Computed values

1. HgCd5S2Te4 (P3m1): PET-OMat-S (machine-learned potential) minimum optical phonon frequency ω_min at the Γ point (imaginary modes negative) 17.08 1/cm
2. β-SnCsBr3, -1.5% biaxial strain in the (001) plane: revTPSS calculated min. direct gap 0.686 eV
3. Li3KS2 (R-3m, #166): PBEsol minimum optical phonon frequency ω_min at the Γ point (imaginary modes negative) 56.29 1/cm
4. Mg2Ti5 (C2/m, #12): PBEsol ΔH_f 0.17 eV/atom
5. PdPt5B2 (Immm), on the lattice of PdNi5B2: r²SCAN bulk elastic modulus 831 GPa
6. CsCl-type AlFe, +3% shear strain between [001] and [110]: PBEsol average distance from each atom to its closest neighbor 2.430 angstrom, minimum first-shell coordination distance d_min of Al 2.430 angstrom, maximum distance from Al to its first-shell neighbors 2.499 angstrom
7. polar orthorhombic HfO2 (Pca2_1, #29), -2.25% uniaxial strain along [001]: HSE06 mean atomic volume 11.0 A^3/atom; vs experiment: unstrained HfO2 (P21/c): volume 11.53 Å³/atom (diffraction)
8. ZrPb2O2Se2 (I4/mmm, #139), +1% uniaxial strain along [110]: HSE06 mean atomic volume 20.5 A^3/atom
9. Ca4SrBaP4 (C2/m, #12): r²SCAN calculated E_gap 1.89 eV
10. Al5CoPt4 (P4/mmm, #123), +1.5% shear strain between [001] and [100]: LDA (remark: doubtful: the run may have ended in a false, metastable or unconverged electronic or spin state) total magnetic moment per atom 0.04 Bohr magnetons per atom
11. Hf2Zr2Al3 (P6/mmm), -1% biaxial strain in the (0001) plane: LAK calculated E_gap 0.00 eV
12. TiZr3N (Pm-3m, #221): PBEsol ΔH_f -0.79 eV/atom
13. Hg2Cu2S3Te (Cm): SCAN electronic DOS in a window of about ±0.2 eV centered on the Fermi energy 0.520 states/eV per atom
14. C4S6 (P21/c): rVV10 (remark: doubtful) orientationally averaged effective hole mass (harmonic average) 2.405 m0
15. CuLaGeI (R-3m, #166): r2SCAN+D3(BJ) mean atomic volume 27.5 A^3/atom
16. NaSrSb (P63/mmc), +0.5% uniaxial strain along [1-100]: SCAN+rVV10 mean atomic volume 31.3 A^3/atom